Simulation summary

compound	symmetry	system	theory	remark	result	observed
α-Bi2SeO5	Aem2, orthorhombic	-	PBE+D3(BJ)	-	lattice parameter along the a axis 11.39 Å; b lattice parameter 16.42 Å; unit-cell edge length c 5.524 Å; mass density 7.420 g cm⁻³; mean distance to the closest neighbouring atom 1.954 Å; minimum first-shell distance around Se 1.711 Å	a = 11.425, b = 16.244, c = 5.487 Å (293 K, diffraction, on the paper's own axes)
CoPtAl2	P4/mmm, tetragonal	-	SCAN	-	magnetization M 0.23 μB per atom	-
Li2CaSi2O6	R-3, rhombohedral	-	MACE-MPA-0 (machine-learned potential)	-	lowest zone-center optical phonon frequency (negative if imaginary) 88.62 1/cm	-
FePd2Ge2	Pmma	-	PBE	-	ΔHf -0.16 eV atom⁻¹	-
Li2FeO3	C2/m	-	PET-OMat-S (machine-learned potential)	-	V/N 8.9 Å^3/atom	-
Si6Ge5Sn	Cm, monoclinic	-	HSE06	-	theoretical lowest direct bandgap 0.910 eV	-
Nb2MoO6	P4_2/mnm, tetragonal	uniaxially strained by -2.25% along [001]	PET-OMat-S (machine-learned potential)	doubtful: it relaxed to a cell whose proportions differ from the given one's by over 8%	strain energy 2.588 meV per atom; uniaxial stress (+ tensile, − compressive) -3.056 GPa	-
InGaAl2O6	Cm, monoclinic	+4.5% isotropic strain within the (010) plane	PBEsol	-	CBM effective mass 0.28 m_0	-
AlB3N4	Pmm2, orthorhombic	-	PBE	doubtful: it includes the strain energy of another functional's geometry	ΔHf -0.99 eV atom⁻¹	-
KCa4AsO3	P-6m2, hexagonal	-	PBE	-	mh* (harmonic average over directions) 2.184 m_0	-
CrNbO4 (chromium orthoniobate)	I-4m2, tetragonal	+1% isotropic strain within the (001) plane	PBEsol	-	magnetization M 0.49 μB per atom	-
Al3PAs2	Imm2	-	PET-OMAD-S (machine-learned potential)	-	ΔHf -0.47 eV atom⁻¹	-
HfO2 (hafnium(IV) oxide)	P4_2/nmc, tetragonal	-1.2% isotropic strain within the (100) plane	PET-MAD-S 1.6 (machine-learned potential)	without LO-TO splitting	highest optical phonon frequency at Γ 692 1/cm	unstrained HfO2 (monoclinic, P21/c): highest zone-centre phonon = 774 cm⁻¹ (highest Raman-active mode, Raman spectroscopy)
C54 TiGe2	Fddd	-2.25% biaxial strain in the (001) plane	r²SCAN	-	maximum first-shell Ge–neighbour separation r_max 2.838 Å; perpendicular strain ε⊥ along the (001) normal 1.067 %	-
ordered GaSb0.25As0.75	P3m1, trigonal	-	LDA	-	V/N 23.6 Å^3/atom	-
MnFePd	P3m1, trigonal	-	SevenNet-0 (machine-learned potential)	not the ground state	V/N 12.7 Å^3/atom	-
LiNbS3	R3c, rhombohedral	-4.5% isotropic strain within the (0001) plane	PBE	doubtful	CBM effective mass 0.95 m_0	-
Nd2AgGa	P4/mmm, tetragonal	under an applied pressure of 6 GPa	PW91	-	magnetization M 1.80 μB per atom	-
Mg2SnGeO6	R3, rhombohedral	-	rigid-ion Morse (force field)	without LO-TO splitting	highest optical phonon frequency at Γ 805 1/cm	-
SnO2 (tin(IV) oxide)	C222_1, orthorhombic	-	PBE	-	ΔHf -1.26 eV atom⁻¹	SnO2 (tetragonal, P42/mnm): formation enthalpy = -580.7 kJ/mol (298 K)
hcp Ag	P63/mmc	-0.75% biaxial strain in the (11-20) plane	rVV10	-	V/N 18.1 Å^3/atom	unstrained Ag (P63/mmc): volume = 17.81 Å³/atom (diffraction)
Al5P2As2Sb	R3m, rhombohedral	-	PBE+D3(BJ)	-	ΔHf -0.40 eV atom⁻¹	-
ScInGa2O6	R3, rhombohedral	-	PBEsol	-	theoretical lowest direct bandgap 2.967 eV	-
α-aluminum trihydride	-	under an applied pressure of 1.5 GPa	PBE	-	lattice parameter along the a axis 4.378 Å; unit-cell edge length c 11.76 Å; mass density 1.531 g cm⁻³; mean distance to the closest neighbouring atom 1.716 Å; minimum first-shell distance around Al 1.716 Å; maximum first-shell Al–neighbour separation r_max 1.716 Å	AlH3 (R-3c) at ambient pressure: a = 4.449, c = 11.804 Å (powder), density = 1.48 g/cm³